Computed values

crystal & space group & case & experiment & method & remark & volume [Å³/atom] \\
\hline
tetragonal Cd₂SO & P4/mmm & -0.5% biaxial strain in the (110) plane & - & PBEsol & - & 16.3 \\
monoclinic BaCaTi₂O₆ & Pm & at 8 GPa & - & rigid-ion Morse (force field) & doubtful & 11.6 \\
monoclinic Ga₂In₂AsSb₃ & Pm & -1% biaxial strain in the (100) plane & - & PET-OMat-S+D3(BJ) (machine-learned potential) & - & 29.8 \\
L12 Ni₃Pt & Pm3̄m & - & - & LDA & - & 11.3 \\
InAlSeTe & P3m1 & +1.6% biaxial strain in the (0001) plane & - & LDA & - & 29.1 \\
cubic TiO₂ & Fd3̄m & - & TiO2 (P42/mnm): volume 10.41 Å³/atom (diffraction) & rigid-ion Morse (force field) & - & 23.3 \\
cubic Cr₃Ir & Pm3̄n & -1.6% uniaxial strain along [110] & unstrained Cr3Ir (Pm-3n): volume 12.71 Å³/atom (diffraction) & PBEsol & - & 12.0 \\
Hf5CN4 & R-3m & -1.6% biaxial strain in the (0001) plane & - & PET-MAD-S 1.6 (machine-learned potential) & - & 11.6 \\
orthorhombic Sn₃GeO₈ & Immm & - & - & MACE-MPA-0 (machine-learned potential) & - & 11.8 \\
rhombohedral Al₂InGaO₆ & R3 & at 6 GPa & - & LAK & - & 9.7 \\
hexagonal PtNiSi & P6₃/mmc & - & - & PBE & - & 12.8 \\
trigonal Al₈N₅P₃ & P3m1 & - & - & PBE & - & 13.9 \\
Hf3ZrTi4Si8 & Pm & - & - & PET-OMat-S (machine-learned potential) & - & 16.2 \\
CoNi3Si4 & Pm & +4.5% biaxial strain in the (010) plane & - & PBE & - & 12.3 \\
LaYLu2O6 & Pm & - & - & PBEsol & - & 13.6 \\
Mo & Im-3m & - & volume 15.57 Å³/atom (diffraction) & PBEsol & - & 15.4 \\